Simulation summary

1. Ba5In2Sn in Fmmm, As substituting for Sn, 1 in 4: BEEF-vdW DOS within ~0.4 eV of EF 1.093 states/eV per atom
2. BiSb3Se4Te2 in Cm, sheet, 3 layers: rev-vdW-DF2 (remark: doubtful) cleavage energy 0.34 J/m2
3. K₂PbZrTe₄ in P2/m, No. 10: HISS theoretical largest Eg near the Fermi energy 0.929 eV, theoretical HOMO-LUMO energy gap ΔEHL 0.929 eV
4. ZnS (zinc sulphide) in P3m1, No. 156, As replacing Zn (As_{Zn}) (site 1 of 8), 1 out of 24: PBEsol ΔE_sub 3.81 eV
5. Pb₄SnS₅ in I4/m, No. 87, (100) surface plane, d_slab = 18.6 Å: r²SCAN (remark: doubtful: the cells may differ in a second way, such as a distortion that only some of them made, so their differences needn't come from the stated change) IP 4.65 eV
6. Zn₂₅Cd₂ in Cm, No. 8, two solute atoms far from each other: HSEsol (remark: doubtful: it includes the strain energy of another functional's geometry) defect pairing energy (negative when pairing is favourable) 0.088 eV
7. AuSnAs in P3m1, No. 156: r²SCAN+SOC (remark: doubtful: it includes the strain energy of another functional's geometry) heat of formation -0.01 eV per atom
8. TiMoC₂ in R3̄m, No. 166, (101̄0) surface plane, d_slab = 5.3 Å: r²SCAN surface formation energy 3.24 J/m2
9. RbNa4I5 in C2/m: HSE06 theoretical direct band gap 4.557 eV
10. Cu₂SnCl₆ in R3̄, No. 148: HSE06+D3 theoretical band-gap energy 2.32 eV
11. TaW₃S₅Te₃ in Pm, No. 6, neutral Ta antisite on the Te site (Ta_{Te}) (site 2 of 3), pure-element reservoirs, 24-atom supercell: r²SCAN+rVV10 defect formation enthalpy ΔHf 2.89 eV
12. La3Zn2 in I4/mmm, (101) surface, 7.3 Å film: HSE06 DOS within ~0.2 eV of EF 0.671 states/eV per atom
13. AsSb2P3 in Cm: r²SCAN+D3(BJ) heat of formation 0.10 eV per atom
14. VPO₅ (vanadyl phosphate) in P4/nmm, No. 129, 2D slab, thickness of 2 layers: r²SCAN electron affinity χ 6.07 eV
15. CsPb2Cl5 in Immm, (100) surface, 8.7 Å film: HLE16 electron affinity χ 3.56 eV
16. RuPtNi2Al2 in P4mm: HSE06 theoretical band-gap energy 0.00 eV
17. Cu₈In in I4/mmm, No. 139: LDA DOS within ~0.2 eV of EF 0.307 states/eV per atom
18. Rh2PtIn in I4/mmm, (100) surface, 4.0 Å film: HSE06 DOS within ~0.2 eV of EF 0.919 states/eV per atom
19. YPt₂Ge in Pnma, No. 62, Si replacing Ge (Si_{Ge}), 1 out of 8: PET-OMat-S (machine-learned potential) ΔE_sub -0.59 eV
20. Zr₆Al₂P in P6̄2m, No. 189, (101̄0) surface plane, d_slab = 13.0 Å: LDA theoretical band-gap energy 0.00 eV
21. NaGeP in P3m1, neutral Kr interstitial, 72-atom cell, from the pure elements: PBEsol defect formation enthalpy ΔHf 2.45 eV
22. CoCuInBi in Pmc2₁, No. 26, (010) surface plane, d_slab = 11.0 Å: HSE06 (remark: doubtful: it includes the strain energy of another functional's geometry) surface formation energy 0.38 J/m2
23. Si2N2O in Cmc21: TM photon energy at which the absorption coefficient reaches 10 μm⁻¹ 6.669 eV, R at 589 nm 9.125 %, optical constant n at 589 nm 1.866, extinction coefficient at 589 nm 0.000, optical constant n at 193 nm 2.403, extinction coefficient at 193 nm 0.058; vs measured: refractive index 1.74 (at 589 nm, least principal value)
24. PdAl₆Ge₂ in P31m, No. 157, neutral missing Ge atom (v_{Ge}), pure-element reservoirs, 27-atom supercell: r²SCAN-L (remark: doubtful: it includes the strain energy of another functional's geometry) defect formation enthalpy ΔHf 0.26 eV
25. W2Se3Te in P2/m, sheet, 1 layer: r²SCAN+D3(BJ)-ATM electron effective mass m* 0.38 m₀
26. In₂Al₃P₂As₃ in Cm, No. 8: HSE06 theoretical largest Eg near the Fermi energy 2.019 eV, theoretical HOMO-LUMO energy gap ΔEHL 2.019 eV
27. tetragonal H₄NI, 2D slab, thickness of 2 layers: BEEF-vdW electron affinity χ 3.15 eV
28. Ti₃Ru in Fm3̄m, No. 225, (110) surface plane, d_slab = 4.4 Å: HSE06 theoretical band-gap energy 0.00 eV
29. PtCu₃Al₃ in R3m, No. 160, neutral Pt antisite on the Al site (Pt_{Al}) (next to 6 Al and 6 Cu), supercell of 28 atoms: vdW-DF2 DOS within ~0.4 eV of EF 0.371 states/eV per atom
30. HfCoGe in P6̄2c, No. 190, Ir replacing Co (Ir_{Co}) (next to 6 Ge and 3 Hf), 1 out of 12: r²SCAN DOS within ~0.4 eV of EF 0.417 states/eV per atom
31. Ti4GaGeN2 in P-6m2, Pb substituting for Ga, 1 in 4: LDA (remark: doubtful: it includes the strain energy of another functional's geometry) ΔE_sub 1.20 eV
32. Pb₈STe₇ in P1̄, No. 2, Sb replacing Pb (Sb_{Pb}) (site 2 of 4), 1 out of 16: HSE06 (remark: doubtful: the cells may differ in a second way, such as a distortion that only some of them made, so their differences needn't come from the stated change) theoretical largest Eg near the Fermi energy 0.897 eV, theoretical HOMO-LUMO energy gap ΔEHL 0.000 eV